Within DFT (PBEsol), InAlGaN₂Sb (space group Cm, #8) (1 + 1 superlattice) is found to have a volume of 16.7 Å³ per atom.
Within r²SCAN+rVV10, a 2D sheet of BiSbSe₃ (two layers, turned 180°, Se over Sb) (remark: doubtful) is found to have an electron affinity of 4.90 eV.
A 2D sheet of Ga₂SeS was studied in rSCAN (remark: doubtful), where its electron affinity equals 3.60 eV.
FeSeS (space group Pmn2₁, #31) was studied in mBJ, where its mean electron effective mass equals 0.81 electron masses.
M'-yttrium orthotantalate was studied in DFT (PBEsol), where its density equals 7.630 g/cm³, its mean distance to the nearest neighbour equals 1.978 Å, its lattice constant a equals 5.105 Å, its lattice constant b equals 5.422 Å, its lattice constant c equals 5.287 Å and its β of the conventional cell equals 96.73 °. Measurements on YTaO4 (P2/c) find a = 5.11, c = 5.292 Å (XRD, on the paper's own axes). Measurements on YTaO4 (M' monoclinic, P2/c) find a density of 7.55 g/cm³ (lightly doped phosphor).
Within DFT-LDA, W2S3Se (space group P3m1) is found to have a calculated band gap of 0.75 eV.
Ca₂SrMgSi₂ (space group Pmc2₁, #26) (1 + 1 superlattice) was studied in optB88-vdW (remark: doubtful: it includes the strain energy of another functional's geometry), where its formation energy equals -0.41 eV per atom.
Hf₂ZrCB₂ (space group P3m1, #156) was studied in PET-OMat-S (machine-learned potential), where its bulk modulus equals 181 GPa.
Within DFT (PBEsol), AgNiPdSn (space group P3m1, #156) is found to have a density of 9.082 g/cm³, a mean distance to the nearest neighbour of 2.502 Å, a lattice constant a of 3.997 Å, a lattice constant c of 5.175 Å and a mean distance from Ag to its 8 nearest neighbours of 2.775 Å.
Within rigid-ion Morse (force field), BaSrTi₂O₆ (BST 50/50) (space group R-3m, #166) (2 + 2 superlattice) is found to have a volume of 12.5 Å³ per atom.
Within DFT-LDA, Ga₂PSb (space group R3m, #160) is found to have a volume of 23.6 Å³ per atom.
A 2D sheet of C (carbon) (two layers, parallel, C over a hollow) was studied in DFT-LDA (remark: doubtful), where its work function equals 4.51 eV.
Within r2SCAN meta-GGA, a 2D sheet of PtSe₂ (platinum(IV) selenide) (two layers, parallel, Se over Pt) is found to have an electron affinity of 4.62 eV.
In₃GaTe₂Se₂ (space group P3m1, #156) was studied in PBEsol+D3, where its calculated band gap equals 0.15 eV.
Within vdW-DF2, a 2D sheet of HfSeTe (two layers, turned 180°, Te over Te) (remark: doubtful) is found to have an ionization potential of 5.33 eV.
Within r²SCAN+SOC, Au₂Cu₂In₃Sn (space group Pmm2, #25) is found to have a density of states within about 0.4 eV of the Fermi level of 0.320 states/eV per atom.